{"formula": "C3Mo2Zr2", "sg": "R3m", "xc": "PBEsol", "c33 [GPa]": 379.9, "c44 [GPa]": 8.93, "polycrystalline Poisson's ratio ν (Hill average)": 0.417}
{"formula": "AgCl(11-20) surface", "sg": "R3m", "case": "thickness t = 4.2 Å", "xc": "r2SCAN", "theoretical smallest valence-to-conduction band gap at the same k-point [eV]": 2.542, "expt.": "bulk AgCl (Fm-3m): smallest direct gap = 5.15 eV"}
{"formula": "Bi2O7Te2", "sg": "C2/m", "xc": "PBEsol", "atomic volume [Å³ per atom]": 16}
{"formula": "Y3PO3", "sg": "P-1", "case": "neutral O vacancy (site 3 of 3), 28-atom cell", "xc": "r2SCAN", "average outward breathing displacement of the defect's nearest neighbours [Å]": 0.058, "maximum change in position of a host atom [Å]": 0.132}
{"formula": "FeSc5Zn4(110) surface", "sg": "P4/mmm", "case": "thickness t = 4.6 Å", "xc": "HSE12", "E_vac − E_F [eV]": 3.4}
{"formula": "BaAg2Sn2", "sg": "I4/mmm", "xc": "PBEsol", "atomic volume [Å³ per atom]": 26, "expt.": "volume = 26.26 Å³/atom (diffraction)"}
{"formula": "Nb4W3(0001) surface", "sg": "R-3m", "case": "thickness t = 13.0 Å", "xc": "HISS+SOC", "theoretical VBM–CBM gap [eV]": 0.0}
{"formula": "Al2Ga3N4P", "sg": "Cm", "case": "Mg dopant on an Al site (site 1 of 2), sublattice concentration 1/6", "xc": "RS-DDH", "remark": "doubtful", "theoretical largest energy gap near the Fermi level [eV]": 0.753, "total spin moment per cell [Bohr magnetons]": 0.000, "largest single-site spin moment (m_max) [Bohr magnetons]": 0.000}
{"formula": "CsCl-type RuSi", "sg": "Pm-3m", "case": "Cr substituting for Ru, 1 in 16", "xc": "LAK", "remark": "doubtful: it includes the strain energy of another functional's geometry", "substitution energy E_sub [eV]": 1.6}
{"formula": "Ag7Pd5", "sg": "C2/m", "xc": "SevenNet-0 (machine-learned potential)", "shear modulus (VRH average) [GPa]": 24.15, "E_VRH [GPa]": 67.49, "polycrystalline Poisson's ratio ν (Hill average)": 0.397, "isotropic aggregate V_P [km/s]": 3.667, "S-wave velocity of the polycrystalline material [km/s]": 1.513, "Debye temperature from elastic wave velocities [K]": 198.7}
{"formula": "N3Ta2W", "sg": "P-6m2", "xc": "HSE06", "theoretical VBM–CBM gap [eV]": 0.0}
{"formula": "BSe", "sg": "Fmm2", "xc": "PET-MAD-S 1.6+D3(BJ) (machine-learned potential)", "formation energy per atom [eV/atom]": -0.2}
{"formula": "Ni3Sb", "sg": "Pm-3m", "xc": "SG4", "density of states within about 0.4 eV of the Fermi energy [states/eV per atom]": 0.773}
{"formula": "Li2O", "sg": "Pnma", "case": "Pd substituting for Li (3-fold site), 6.25% Pd", "xc": "PBEsol", "total spin moment per cell [Bohr magnetons]": 1, "largest single-site spin moment (m_max) [Bohr magnetons]": 0.631}
{"formula": "Ir3Y5", "sg": "Cc", "case": "Lu dopant on an Y site (5-fold site), sublattice concentration 1/20", "xc": "rev-vdW-DF2", "density of states within about 0.4 eV of the Fermi energy [states/eV per atom]": 0.703}
{"formula": "A15 AlV3", "case": "Nb dopant on an Al site, sublattice concentration 1/8", "xc": "HSE06", "remark": "doubtful: it includes the strain energy of another functional's geometry", "substitution energy E_sub [eV]": 0.3}
{"formula": "Bi2CuPd9", "sg": "P4/mmm", "case": "Co dopant on a Pd site (site 4 of 4), sublattice concentration 1/18", "xc": "TM", "density of states within about 0.4 eV of the Fermi energy [states/eV per atom]": 0.584, "degree of spin polarisation around E_F [%]": -14.18, "total spin moment per cell [Bohr magnetons]": 2.78, "largest single-site spin moment (m_max) [Bohr magnetons]": 2.024}
{"formula": "D024 Pt3Ti", "sg": "P63/mmc", "case": "Sb dopant on a Pt site (site 1 of 2), sublattice concentration 1/24", "xc": "MS0", "density of states within about 0.4 eV of the Fermi energy [states/eV per atom]": 0.569}
{"formula": "FeMn3Mo2", "sg": "R-3m", "xc": "r2SCAN", "remark": "doubtful", "magnetization M [μ_B/atom]": 0.1}
{"formula": "Bi2GeS2Te2", "sg": "R3m", "case": "Cd dopant on a Bi site (site 1 of 2), sublattice concentration 1/8", "xc": "r²SCAN+rVV10", "lattice parameter a [Å]": 4.124, "c-axis lattice parameter [Å]": 39.81, "⟨d_NN⟩ (dopant site, 6-fold coordination) [Å]": 2.896, "relative change in volume per atom [%]": -1.144}
{"formula": "CrN4Ti3(11-20) surface", "sg": "R-3m", "case": "thickness t = 7.4 Å", "xc": "r2SCAN", "remark": "doubtful", "E_vac − E_F [eV]": 3.6}
{"formula": "BO3SbSr3", "sg": "P63/mmc", "case": "Ge dopant on a Sb site, sublattice concentration 1/6", "xc": "HSE06", "theoretical largest energy gap near the Fermi level [eV]": 1.602, "theoretical electronic gap between occupied and empty levels [eV]": 0.641, "total spin moment per cell [Bohr magnetons]": 1, "largest single-site spin moment (m_max) [Bohr magnetons]": 0.254}
{"formula": "O6S2Sr", "case": "Cl dopant on a S site in a sheet, Cl doping level: 7.14%", "xc": "HSE06", "EA [eV]": 4.3}
{"formula": "Pd4Au3", "sg": "Immm", "case": "(010) surface, 9.9 Å film", "xc": "optB88-vdW", "remark": "doubtful: it includes the strain energy of another functional's geometry", "surface energy γ [J m⁻²]": 1.6}